Calculated properties

At the HSE06 level, Tl3NbSe4 (I-43m) shows a computed electronic band gap of 2.76 eV. According to r2SCANh, HfZr2O6 (C2/m) has a computed electronic band gap of 4.77 eV. According to HSE06, pyrite-type manganese diselenide (Pa$\bar{3}$) has a computed electronic band gap of 1.73 eV. At the HSE06 level, sodium metaplumbate (C2/c) shows a computed electronic band gap of 1.81 eV. According to HSE06, Tl$_2$C$_{15}$F$_2$ (P1) has a computed electronic band gap of 0.17 eV. At the HSE06 level, Cs$_2$WSe$_4$ (Fd$\bar{3}$m) shows a computed electronic band gap of 2.47 eV. According to r2SCAN+rVV10, Rb$_2$K$_2$O(O$_2$) (Pmmm) has a computed electronic band gap of 1.90 eV. At the r2SCAN+U level, LiCoVSiO$_6$ (C2) shows a computed electronic band gap of 2.39 eV. At the r²SCAN level, CsSeO3 (P21/m) shows a computed electronic band gap of 4.09 eV. At the r²SCAN level, LiGa$_2$O$_3$(OH) (Pm) shows a computed electronic band gap of 4.08 eV. According to HSE06, LiSeO3F (P1) has a computed electronic band gap of 6.02 eV. At the DD-r2SCANH with spin-orbit coupling level, SrCO3 (R32) shows a computed electronic band gap of 8.82 eV. At the r²SCAN level, monoclinic Pb$_2$CoTeO$_6$ (C2/m) shows a computed electronic band gap of 1.57 eV. According to r²SCAN, GdPtSi$_2$ (Immm) has a computed electronic band gap of 0.00 eV. At the HSE06 level, RbIn$_2$Sn$_2$As$_5$ (P$\bar{4}$m2) shows a computed electronic band gap of 0.00 eV. At the r2SCANh level, La$_3$AcN$_2$Te$_3$ (Cm) shows a computed electronic band gap of 1.18 eV. At the HSE06 level, double perovskite barium indium niobate shows a computed electronic band gap of 5.20 eV. At the GGA-PBE level, bismuth(III) iodide (P2$_1$) shows a computed electronic band gap of 1.90 eV. When BiI3 (R-3) is measured, the band gap is 1.7 eV (direct). At the HSE06 level, TaO2Cl (Cmcm) shows a computed electronic band gap of 3.60 eV. According to r2SCAN+rVV10, Mn$_2$TlAsTe (P4/nmm) has a computed electronic band gap of 0.32 eV. At the HSE06 level, potassium lanthanum double tungstate (P4/nnc) shows a computed electronic band gap of 5.92 eV. According to HSE06, rhombohedral RbKN$_2$O$_6$ (R3m) has a computed electronic band gap of 5.16 eV. At the r2SCAN+rVV10 level, BeSnF$_4$ (P4/n) shows a computed electronic band gap of 4.95 eV. According to DD-RSH-CAM, CaMgBeN$_2$ (P4/nmm) has a computed electronic band gap of 2.79 eV. At the HSE06 level, LaCm3O6 (C2/m) shows a computed electronic band gap of 4.46 eV. According to G0W0 with spin-orbit coupling, sodium bismuth disulfide (C2/c) has a computed electronic band gap of 0.65 eV. When NaBiS2 (alloy, Fm-3m) is measured, the band gap is 1.4 eV (nanostructure, optical absorption). According to HSE06, sodium ethanedioate (P$\bar{1}$) has a computed electronic band gap of 5.25 eV. According to r²SCAN, Mn$_2$OsIr$_3$Ga$_2$ (P$\bar{4}$m2) has a computed electronic band gap of 0.00 eV. At the r2SCAN+rVV10 level, Cs3RbTe4 (P-6m2) shows a computed electronic band gap of 1.13 eV. According to HSE06, Cs$_2$PdF$_4$ (I4/mmm) has a computed electronic band gap of 4.57 eV. At the HSE06 level, BaCu$_2$Se$_2$ (I4/mmm) shows a computed electronic band gap of 1.21 eV. When BaCu2Se2 (Pnma) is measured, the band gap is 1.8 eV (powder, 295 K, diffuse reflectance). At the HSE06 level, Sr$_2$ZnO$_2$I$_2$ (Cmce) shows a computed electronic band gap of 3.60 eV.